DFT results

- HgF₂·H₂O [P1̄, No. 2]: r²SCAN+rVV10 V/N 10.2 Å^3/atom
- trirutile-type MgTa₂O₆: r²SCAN V/N 11.4 Å^3/atom; vs measured: volume 11.38 Å³/atom (diffraction)
- LiGdGe₃₀Te₂₄Se₈ [Cm, No. 8]: r²SCAN+rVV10 V/N 26.5 Å^3/atom
- TaP [I4₁md, No. 109]: r²SCAN V/N 15.7 Å^3/atom
- MnIn30HfO48 [R-3]: r²SCAN V/N 13.1 Å^3/atom
- NaBi12O20 [I23]: r²SCAN V/N 15.8 Å^3/atom
- TiV4O12 [P213]: r²SCAN+U V/N 15.7 Å^3/atom
- LaYSiPoO₄ [Pbcm, No. 57]: r²SCAN V/N 16.0 Å^3/atom
- Ag₂MnTeO₆ [Imma, No. 74]: r²SCAN+U+rVV10 V/N 12.4 Å^3/atom
- ScMn₆Sn₆ [P6/mmm, No. 191]: r²SCAN V/N 18.7 Å^3/atom
- monoclinic BaBiO3 [C2/m]: HSE06 V/N 16.4 Å^3/atom; vs measured: volume 16.35 Å³/atom (diffraction)
- Ba₄Nb₆O₁₉ [I23, No. 197]: r²SCAN V/N 15.3 Å^3/atom
- NiNb3F18 [R32]: r²SCAN+rVV10 V/N 12.9 Å^3/atom
- GeMoO₄ [Cmmm, No. 65]: r²SCAN+U V/N 10.4 Å^3/atom
- SrZr₂CN₂ [R3̄m, No. 166]: r²SCAN V/N 14.0 Å^3/atom
- TiV2C2 [Immm]: r²SCAN V/N 11.1 Å^3/atom
- LaSc₂O₄ [Cmcm, No. 63]: r²SCAN V/N 12.7 Å^3/atom
- Al₂GeS₄ [P3̄m1, No. 164]: r²SCAN+D4 V/N 21.2 Å^3/atom
- BaSrPd₃P₃ [Immm, No. 71]: r²SCAN V/N 19.9 Å^3/atom
- Sr2ThIr8PbGe6Si2 [P4mm]: r²SCAN V/N 18.4 Å^3/atom
- Pd₅Cd [C2/m, No. 12]: r²SCAN V/N 15.6 Å^3/atom
- CeZr₂CN₂ [C2/m, No. 12]: r²SCAN V/N 13.6 Å^3/atom
- YBiO₂Cl₂ [P4mm, No. 99]: r²SCAN V/N 17.8 Å^3/atom
- Cu₂Cd₅ [Ibam, No. 72]: r²SCAN V/N 18.5 Å^3/atom
- Pb₁₁In₆SnTe₁₂I₆ [Cm, No. 8]: r²SCAN+rVV10 V/N 34.5 Å^3/atom
- Yb₃Ga₂As₂S₂ [R3̄m, No. 166]: r²SCAN V/N 22.1 Å^3/atom
- CaDyScO₄ [Pnma, No. 62]: r²SCAN V/N 12.5 Å^3/atom
- ZnS [R3m]: r²SCAN V/N 19.6 Å^3/atom; vs measured: volume 19.78 Å³/atom (diffraction)
- Ho₄Si₃B₈ [P4/mbm, No. 127]: r²SCAN V/N 13.0 Å^3/atom
- RhInSn [F4̄3m, No. 216]: PBEsol V/N 20.7 Å^3/atom
- Ni₄GaGeSi₂ [Pm, No. 6]: r²SCAN+rVV10 V/N 12.4 Å^3/atom
- Ca₁₂Gd₅ZrTiTa₅O₃₆ [P1̄, No. 2]: r²SCAN V/N 13.1 Å^3/atom